Simulation summary

r2SCAN meta-GGA predicts that V2Al (Fmmm) has a volume of 13.8 Å3/atom. DFT (PBEsol) gives YCoIn (C2/m) a volume of 20.0 Å3/atom. r2SCAN meta-GGA predicts that beta-HgS (F-43m) (-2.4% uniaxial strain along [111]) has a volume of 25.9 Å3/atom. When unstrained HgS (F-43m) is measured, the volume is 25.05 Å³/atom (diffraction). mBEEF gives V7Co (Pm-3) a volume of 12.8 Å3/atom. PET-OMat-S (machine-learned potential) predicts that TaNb2Mo8 (C2/m) has a volume of 16.4 Å3/atom. DFT-LDA predicts that TaAl5 (R32) has a volume of 15.7 Å3/atom. r2SCAN meta-GGA predicts that Re2AlGaSi2 (P4mm) has a volume of 13.5 Å3/atom. DFT (PBEsol) predicts that C12H8Br2AuN4 (P-1) has a volume of 13.6 Å3/atom. r2SCAN+D3(BJ) predicts that Ga3AlTeSe3 (P3m1) (at 4 GPa) has a volume of 23.6 Å3/atom. r2SCAN meta-GGA gives ScPd4ZnGa2 (P4/mmm) (P4/mmm order with 67% unlike pairs) a volume of 15.1 Å3/atom. HSE06+D3 predicts that C2Cl4N3P (Cmcm) has a volume of 20.6 Å3/atom. PET-OMat-S (machine-learned potential) predicts that Mg8SSe7 (P3m1) (-3% biaxial strain in the (0001) plane) has a volume of 25.6 Å3/atom. r2SCAN meta-GGA predicts that famatinite Cu3SbS4 (I-42m) (+1.6% uniaxial strain along [110]) has a volume of 19.5 Å3/atom. When unstrained Cu3SbS4 (I-42m) is measured, the volume is 19.49 Å³/atom (diffraction). PET-OMat-S (machine-learned potential) predicts that Y2Cr3Al (R-3m) has a volume of 18.6 Å3/atom. r2SCAN meta-GGA predicts that Au2AgCu2Zn2 (C2/m) has a volume of 14.7 Å3/atom. SOGGA predicts that TiW2Al6 (C222) (at 6 GPa) has a volume of 14.8 Å3/atom.